Computed values

1. WReS2Te2 [P-6m2]: optB88-vdW atomic volume 22.6 A^3/atom
2. Sc3BiO6 [#146]: GGA-PBEsol atomic volume 12.5 A^3/atom
3. In6GeS [#187], external pressure of 2 GPa: MACE-MPA-0 (machine-learned potential) atomic volume 29.2 A^3/atom
4. BaSrTi2O6 [#225]: rigid-ion Morse (force field) atomic volume 12.5 A^3/atom
5. MnSbSe2I [#12], without spin polarization: r²SCAN atomic volume 24.0 A^3/atom; vs lab value: MnSbSe2I (C2/m): volume = 27.15 Å³/atom (153 K, diffraction)
6. Hf2ZrTiO8 [#21]: MACE-MPA-0 (machine-learned potential) atomic volume 13.8 A^3/atom
7. NaTlO [#186], biaxially strained by -0.5% in the (0001) plane: PET-OMat-S (machine-learned potential) atomic volume 21.0 A^3/atom
8. 3C-AlN: PBE+D3(BJ) atomic volume 10.5 A^3/atom; vs lab value: AlN (P63mc): volume = 10.43 Å³/atom (diffraction)